According to r2SCAN, CeNi2As2 [P4/nmm] has a square root of the per-axis mean-square displacement (MSD) of Ce at 0 K of 0.035 angstrom, a square root of the per-axis mean-square displacement (MSD) of Ni at 0 K of 0.048 angstrom and a square root of the per-axis mean-square displacement (MSD) of As at 0 K of 0.039 angstrom. According to r²SCAN+U, inverse spinel nickel ferrite [#74] (temp. 300 K) has a κL along a of 30 W/mK, a phonon thermal conductivity along b of 29 W/mK and a lattice thermal conductivity along [001] of 28 W/mK. Experiment gives NiFe2O4 (Fd-3m) a thermal conductivity of 12.3 W/(m K) (polycrystal, 93.3% dense, 300 K, laser flash diffusivity). At the r²SCAN+rVV10 and r²SCAN level, α-mercury sulfide shows a position of the strongest Raman peak of 256 1/cm, an area percentage of the strongest Raman peak of 68, an absolute Raman scattering efficiency of the strongest line of 9600 ×10⁻⁹ per cm per sr, a Raman scattering efficiency dS/dΩ summed over all modes of 14000 ×10⁻⁹ per cm per sr and a directionally averaged high-frequency permittivity of 7.65. Experimentally, it has an electronic permittivity of 7.9 (α, along c). At the HSE06 + SOC level, n-type carriers in BaSrLaBiO6 [#2] shows a thermoelectric power (TEP) at room temperature with doping of 1e+18 per cubic centimetre of -449 uV/K, a thermoelectric power (TEP) at room temperature with doping of 1e+19 per cubic centimetre of -260 uV/K, a thermoelectric power (TEP) at room temperature with doping of 1e+20 per cubic centimetre of -116 uV/K and a thermoelectric power (TEP) at room temperature with doping of 1e+21 per cubic centimetre of -38 uV/K. At the r2SCAN level, CaO2 [Immm] shows an average on-site harmonic force constant for calcium of 139 N/m and an average on-site harmonic force constant for oxygen of 192 N/m. At the r2SCAN level, CuMg2AlSe4 [#121] shows a centroid of the Cu-projected phonon DOS of 102 1/cm, a centroid of the Mg-projected phonon DOS of 254 1/cm, a centroid of the Al-projected phonon DOS of 309 1/cm and a centroid of the Se-projected phonon DOS of 147 1/cm. At the r2SCAN level, Ta4CoP [#124] shows a temperature coefficient of resistivity at room temperature of 0.36 % per K, a 77 K resistivity of 17 uOhm cm, a resistivity of a 8 nm nanowire along the most favorable of the three axes at room temperature of 120 uOhm cm, an electronic mean free path λ at room temperature weighted by contribution to the current of 3.5 nm, a Drude scattering time τ at room temperature of 11 fs and a κe (Wiedemann–Franz, 300 K) of 6.8 W/mK. At the r²SCAN+rVV10 level, 1T-tin diselenide [#164] (temp. 300 K) shows a frequency below which phonons contribute 50% of κL of 53 1/cm and a frequency below which phonons contribute 90% of κL of 117 1/cm. At the r²SCAN+U level, nickel hexafluorosilicate [#148] shows a square root of the per-axis mean-square displacement (MSD) of Ni at 298 K of 0.076 angstrom, a square root of the per-axis mean-square displacement (MSD) of Si at 298 K of 0.070 angstrom and a square root of the per-axis mean-square displacement (MSD) of F at 298 K of 0.096 angstrom. At the r2SCAN level, Sr6AlRu2O12 [C2/m] shows a √⟨u_a²⟩ of Ru at 298 K of 0.051 angstrom, an rms displacement of Ru along the b axis at 298 K of 0.053 angstrom, a Ru c-axis RMS displacement at 298 K of 0.056 angstrom, a √⟨u_a²⟩ of O at 298 K of 0.088 angstrom, an rms displacement of O along the b axis at 298 K of 0.089 angstrom and an O c-axis RMS displacement at 298 K of 0.086 angstrom. At the r2SCAN level, SrPtIn2 [Cmcm] shows a √⟨u_a²⟩ of Sr at 298 K of 0.106 angstrom, an rms displacement of Sr along the b axis at 298 K of 0.096 angstrom, a Sr c-axis RMS displacement at 298 K of 0.111 angstrom, a √⟨u_a²⟩ of Pt at 298 K of 0.089 angstrom, an rms displacement of Pt along the b axis at 298 K of 0.096 angstrom and a Pt c-axis RMS displacement at 298 K of 0.090 angstrom. At the HSE06 level, KH4F5 [I41/a] shows a high-frequency dielectric constant of 1.65, an optical refractive index of 1.28, a birefringence δ of 0.005, a sub-bandgap reflectance of 0.015 and an electronic polarizability αe of 5.23 Å³ per formula unit.